DFT results

Hf2NiCu3AlGa (#156), P = 5 GPa by r²SCAN -> cell volume per atom 14.2 Å³ per atom
C30H12O4 (#2) by rVV10 -> cell volume per atom 9.5 Å³ per atom; vs experimental value: volume = 9.88 Å³/atom (298 K, diffraction)
CsRbCu4Cl4I2 (#6) by HSE06 -> cell volume per atom 29.6 Å³ per atom
CuAlSSe (#5) by r²SCAN -> cell volume per atom 19.9 Å³ per atom
C4F6 (#166), ε_biax = +2% in the (0001) plane by SevenNet-l3i5+D3(BJ) (machine-learned potential) -> cell volume per atom 13.5 Å³ per atom
Bi2SSe2 (R3m) by vdW-DF2 -> cell volume per atom 31.6 Å³ per atom
CsRbK2Ca4Sb4 (#107) by r²SCAN -> cell volume per atom 41.1 Å³ per atom
CaLaCu2Si4 (#38) by PBEsol -> cell volume per atom 17.7 Å³ per atom
Pb6SSeTe4 (#8) by MACE-MPA-0 (machine-learned potential) -> cell volume per atom 33.2 Å³ per atom
Cd2Hg2STe3 (#156), ε_biax = -0.5% in the (0001) plane by rMS-RPBEl -> cell volume per atom 33.3 Å³ per atom
Au2InBi (#123), -0.75% [100] uniaxial strain by PBEsol -> cell volume per atom 23.8 Å³ per atom
Li2BiSbS2Cl4 (#38) by HSE06+D3 -> cell volume per atom 21.8 Å³ per atom